Formula & Space group & Case & Method & Remark & Result & measured \\
\hline
SnPbSi4CGe5 & R3 & under biaxial strain of +0.8% in the (0001) plane & r²SCAN & - & a-axis lattice constant 6.791 Å; unit-cell edge length c 19.54 Å; calculated density 5.191 g/cc; mean nearest-neighbor separation 2.271 Å; minimum first-shell distance around Sn 2.347 Å; longest Sn–X distance (X = first-shell neighbor) 2.585 Å & - \\
Mo2Re2S5TeSe2 & Pm & +0.5% strain applied along the [100] axis & r2SCAN+D3(BJ) & - & a-axis lattice constant 5.615 Å; b 3.214 Å; unit-cell edge length c 12.87 Å; calculated density 7.226 g/cc; mean nearest-neighbor separation 2.424 Å; minimum first-shell distance around Mo 2.384 Å & - \\
Mo3Se4Te2 & P3m1 & - & HSE06+D3 & - & a-axis lattice constant 3.334 Å; unit-cell edge length c 20.82 Å; calculated density 7.116 g/cc; mean nearest-neighbor separation 2.572 Å; minimum first-shell distance around Te 2.672 Å; longest Te–X distance (X = first-shell neighbor) 2.672 Å & - \\
Ir3Si2 & P-3m1 & under biaxial strain of +2% in the (0001) plane & MACE-MPA-0 (machine-learned potential) & - & energy relative to the unstrained structure 11.58 meV atom⁻¹; mean in-plane normal stress in the tension-positive convention 6.437 GPa & - \\
Rb2NaBi & P63/mmc & - & LDA & - & stiffness matrix element C44 7.80 GPa; Poisson's ratio from the Hill-averaged bulk and shear moduli 0.268; polycrystalline longitudinal sound velocity 2.576 km/s; aggregate shear-wave velocity V_S 1.450 km/s; Debye temperature from elastic constants 141.1 K & - \\
PdCuSb4 & P4/mmm & - & HSE06 & doubtful: it includes the strain energy of another functional's geometry & E_f -0.10 eV atom⁻¹ & - \\
HfAg3 & P4/nmm & lattice parameters set to TiAg3 values & LDA & - & density of states within about 0.2 eV of the Fermi energy 0.411 states/eV per atom & - \\
CaReSb2 & P4/nmm & lattice parameters set to CaMnSb2 values & PBEsol & - & density of states within about 0.2 eV of the Fermi energy 0.694 states/eV per atom & - \\
TaN & P63/mmc & P = 1.5 GPa & PBEsol & - & cell volume per atom 10.5 Å3/atom & TaN (P63/mmc) at ambient pressure: volume = 9.89 Å³/atom (diffraction) \\
vacancy-ordered double perovskite Rb2PtCl6 & - & under biaxial strain of +1% in the (001) plane & vdW-DF2 & - & calculated min. direct gap 1.364 eV & - \\
SO4 & C2/c & - & LDA & - & calculated band gap E_g 0.00 eV & - \\
IrNiFe2Ag3 & Cm & - & r²SCAN & - & calculated density 11.09 g/cc; mean nearest-neighbor separation 2.558 Å; a-axis lattice constant 11.69 Å; b 2.799 Å; unit-cell edge length c 6.788 Å; angle β between the conventional lattice vectors a and c 112.2 ° & - \\
Hf3Sn & Pm-3n & - & rSCAN & - & cell volume per atom 21.6 Å3/atom & - \\
Pt2Ag5Au5 & Pmmm & -2% uniaxial strain along [010] & MACE-MPA-0 (machine-learned potential) & - & energy relative to the unstrained structure 1.206 meV atom⁻¹; σ (uniaxial, tension positive) -1.062 GPa & - \\
Hf8NiCu3 & P4/mmm & - & TM & - & density of states within about 0.4 eV of the Fermi energy 0.631 states/eV per atom & - \\
C8H8N2O2 & C2/c & - & r2SCAN+D3(BJ) & - & unit-cell edge length c 7.584 Å; calculated density 1.522 g/cc; mean nearest-neighbor separation 1.117 Å; angle β between the conventional lattice vectors a and c 119.3 °; minimum first-shell distance around C 1.081 Å; longest C–X distance (X = first-shell neighbor) 1.452 Å & a = 10.186, b = 11.051, c = 7.654 Å (133 K, on the paper's own axes) \\